We ran r²SCAN+rVV10 on manganese (Mn) (Im-3m) and found that its largest atomic moment is 3.81 μB, its magnetisation is 0.00 T, its size of the spin polarisation at Fermi level is 0.00 % and its lead of parallel spins over the best other order is -268 meV per magnetic atom. In experiments on Mn (I-43m), the ordered moment is 1.7 μB (for Mn).
We ran HSE06 on Cu<sub>2</sub>GeSeS<sub>2</sub> (Cc) and found that its calculated band gap is 1.09 eV.
We ran PBEsol on HoFeC<sub>2</sub> (Amm2) and found that its density is 8.77 g/cm³, its energy above competing phases is 22 meV/atom and its states at Fermi level is 0.55 per eV per atom.
When Hf<sub>4</sub>N<sub>3</sub> (C2/m) is calculated with r2SCAN, the energy of formation is -1.69 eV/atom.
We ran HSE06 on γ-magnesium hydride and found that its calculated band gap is 4.73 eV.
We ran r2SCAN on the (11-23) surface of TmMg<sub>3</sub>Au<sub>2</sub> (P-62m) and found that its surface energy is 1.09 J/m2.
When Hf<sub>2</sub>AlN MAX phase is calculated with Boltzmann equation in the hybrid HSE06 (remark: without scattering by electrons; metallic, and in good metals electrons carry most of the heat; the lattice part leaves out scattering by electrons, so may be too high), the electronic thermal conductivity by Wiedemann Franz at 300 K (r2SCAN) is 40.00 W/(m K), the ratio of the best direction's lattice thermal conductivity to the worst's at 300 K by the Boltzmann equation in HSE06 is 1.97, the lattice thermal conductivity in its worst direction at 300 K by the Boltzmann equation in HSE06 is 16.67 W/(m K), the mean lattice thermal conductivity at 300 K by the Boltzmann equation in HSE06 is 27.49 W/(m K) and the mean lattice thermal conductivity in HSE06 at 300 K in grains of 50 nm is 10.3 W/(m K).
We ran Boltzmann equation in r²SCAN on chalcopyrite magnesium germanium phosphide and found that its share of the lattice thermal conductivity that is tunnelling between modes at 300 K by the Boltzmann equation in r2SCAN is 0.93 %, its ratio of the best direction's lattice thermal conductivity to the worst's at 300 K by the Boltzmann equation in r2SCAN is 1.15, its lattice thermal conductivity in its worst direction at 300 K by the Boltzmann equation in r2SCAN is 22.54 W/(m K), its mean width of the phonons, as a share of their frequency, at 300 K by the Boltzmann equation in r2SCAN is 0.67 % and its mean lattice thermal conductivity in r2SCAN at 300 K is 23.7 W/(m K).
We ran r2SCAN on the (110) surface of L21 Ni<sub>2</sub>MnSi and found that its work function is 4.64 eV.
When TiNb3S6 (P6322) (wavelength: 920, thickness: 10) is calculated with r²SCAN, for the best-conducting or the mean polarisation, the photon energy at which transitions between bands give an ε2 of 1 for the best-conducting or the mean polarisation is 0.35 eV.
We ran r2SCAN on the (310) surface of Sc3PbB (Pm-3m) and found that its surface energy is 1.65 J/m2.
We ran r2SCAN on K2NiF4-type Ba2RuO4 (I4/mmm) (remark: the magnetic order is undecided) and found that its largest atomic moment is 1.15 μB, its magnetisation is 0.22 T, its size of the spin polarisation at Fermi level is 92 % and its lead of parallel spins over the best other order is 3 meV per magnetic atom.
When Pa<sub>2</sub>Co<sub>6</sub>C (Fm-3m) is calculated with r²SCAN, with independent particles, the film's extinction coefficient k at 365 nm is 4.03 and the film's refractive index n at 365 nm is 4.37.
When corundum-type indium sulfide is calculated with r2SCAN, the energy of formation is -0.75 eV/atom. Experiment gives In2S3 (I41/amd) a formation enthalpy of -355.6 kJ/mol, or -0.7371 eV/atom (298 K).
We ran HSE06 on trirutile-type magnesium bismuthate and found that its net moment is 0.00 μB/atom.
When K<sub>2</sub>Sb<sub>3</sub>S<sub>6</sub> (C2/m) (wavelength: 633, thickness: 10) is calculated with r²SCAN+rVV10, for the best-conducting or the mean polarisation, the energy of the lowest plasmon for the best-conducting or the mean polarisation is 0.76 eV.
We ran Boltzmann equation in PET-OMat, on a structure that the potential relaxed and DFT didn't on Ba<sub>5</sub>Pa<sub>3</sub>O<sub>12</sub> (P2<sub>1</sub>/c) (temperature: 300, grain: 20) (remark: without scattering by electrons or spins; metallic, and in good metals electrons carry most of the heat; the lattice part leaves out scattering by electrons, so may be too high) and found that its lattice thermal conductivity along b at 300 K by the Boltzmann equation in a learned potential is 1.02 W/(m K), its lattice thermal conductivity along c at 300 K by the Boltzmann equation in a learned potential is 0.95 W/(m K) and its mean lattice thermal conductivity in grains of 20 nm at 300 K by the Boltzmann equation in a learned potential is 0.774 W/(m K).
When AgZn<sub>2</sub>InTe<sub>4</sub> (I-4) (temperature: 900, bands: hse06, carriers: electrons, doping: 19) is calculated with r²SCAN's bands fitted to HSE06's (with spin-orbit coupling), the band gap of the bands used, in HSE06 with spin-orbit coupling is 1.04 eV.
When Hf<sub>4</sub>ZrN<sub>5</sub> (R3m) is calculated with linear response in r²SCAN, the electron-phonon coupling λ is 1.23.
When As<sub>3</sub>Se<sub>2</sub> (R-3m) is calculated with optB86b-vdW, the density is 5.75 g/cm³, the energy above competing phases is 49 meV/atom and the states at Fermi level is 0.47 per eV per atom.
When Pd3CdH (Pm-3m) is calculated with r2SCAN, the energy of formation is -0.31 eV/atom.
When pseudowollastonite-type SrGeO3 (C2/c) is calculated with r2SCAN, the lattice thermal conductivity along a at 300 K by the Boltzmann equation in r2SCAN is 1.97 W/(m K), the lattice thermal conductivity along b at 300 K by the Boltzmann equation in r2SCAN is 1.90 W/(m K), the lattice thermal conductivity along c at 300 K by the Boltzmann equation in r2SCAN is 2.55 W/(m K), the free path beyond which half of the heat is carried at 300 K by the Boltzmann equation in r2SCAN is 27.5 nm, the mean lattice thermal conductivity with one isotope of each element at 300 K by the Boltzmann equation in r2SCAN is 2.22 W/(m K) and the share of the heat-carrying phonons' scattering that is by four-phonon collisions at 300 K by the Boltzmann equation in r2SCAN is 7.9 %.
When SrAg2Ga (Pnma) is calculated with G0W0@r²SCAN, the lifetime of electrons at 2 eV by G0W0 is 6.2 fs, the inelastic mean free path of electrons at 2 eV by G0W0 is 2.4 nm, the inelastic mean free path of electrons at 5 eV by G0W0 is 0.65 nm, the lifetime of holes at 2 eV by G0W0 is 4.4 fs and the inelastic mean free path of holes at 2 eV by G0W0 is 2.5 nm.
We ran r2SCAN on SrTe<sub>2</sub> (I4/mcm) and found that its density is 5.39 g/cm³, its energy above competing phases is 22 meV/atom and its cohesive energy is 3.45 eV/atom.
When orthorhombic germanium monosulfide is calculated with r²SCAN+rVV10, the lattice thermal conductivity along a at 300 K by the Boltzmann equation in r2SCAN is 1.90 W/(m K), the lattice thermal conductivity along b at 300 K by the Boltzmann equation in r2SCAN is 11.03 W/(m K), the lattice thermal conductivity along c at 300 K by the Boltzmann equation in r2SCAN is 4.26 W/(m K), the free path beyond which half of the heat is carried at 300 K by the Boltzmann equation in r2SCAN is 24.4 nm, the mean lattice thermal conductivity with one isotope of each element at 300 K by the Boltzmann equation in r2SCAN is 6.04 W/(m K) and the share of the heat-carrying phonons' scattering that is by four-phonon collisions at 300 K by the Boltzmann equation in r2SCAN is 8.0 %. Measurements on it find a thermal conductivity of 2 W/(m K) (single crystal, 298 K, approximate).
We ran r2SCAN on SrMn4O8 (C2/m) and found that its free path beyond which half of the heat is carried at 300 K by the Boltzmann equation in r2SCAN is 24.2 nm and its share of the heat-carrying phonons' scattering that is by four-phonon collisions at 300 K by the Boltzmann equation in r2SCAN is 7.5 %.
We ran r2SCAN on the (10-11) surface of ScHf (P-6m2) and found that its surface energy is 1.57 J/m2.
We ran r²SCAN+U on kutnohorite CaMn(CO<sub>3</sub>)<sub>2</sub> and found that its volume is 11.2 Å³/atom.
When Y2Zr2N3 (C2/m) is calculated with r2SCAN, the spread of the superconducting gap over the Fermi surface in r2SCAN, with any correction for spin-orbit coupling is 177 %, the London penetration depth without defects in r2SCAN, with any correction for spin-orbit coupling is 85 nm, the coherence length without defects in r2SCAN, with any correction for spin-orbit coupling is 897 nm, the product of λ and the phonons' mean square energy in r2SCAN, with any correction for spin-orbit coupling is 503 meV² and the logarithmic mean energy of the phonons that couple in r2SCAN, with any correction for spin-orbit coupling is 29.1 meV.
We ran r²SCAN+rVV10 on LiAsF6 (R-3) and found that its net moment is 0.00 μB/atom.
We ran r2SCAN on Ge<sub>2</sub>TeS (P2<sub>1</sub>/m) and found that its energy of formation is -0.07 eV/atom.
When CuAlTe2 (I-42d) is calculated with Boltzmann equation in r²SCAN+rVV10, the share of the lattice thermal conductivity that is tunnelling between modes at 300 K by the Boltzmann equation in r2SCAN is 0.99 %, the ratio of the best direction's lattice thermal conductivity to the worst's at 300 K by the Boltzmann equation in r2SCAN is 1.04, the lattice thermal conductivity in its worst direction at 300 K by the Boltzmann equation in r2SCAN is 10.71 W/(m K), the mean width of the phonons, as a share of their frequency, at 300 K by the Boltzmann equation in r2SCAN is 0.92 % and the mean lattice thermal conductivity at 300 K by the Boltzmann equation in r2SCAN is 11.00 W/(m K). Measurements on it find a thermal conductivity of 0.032 W/(cm K), or 3.2 W/(m K) (chalcopyrite).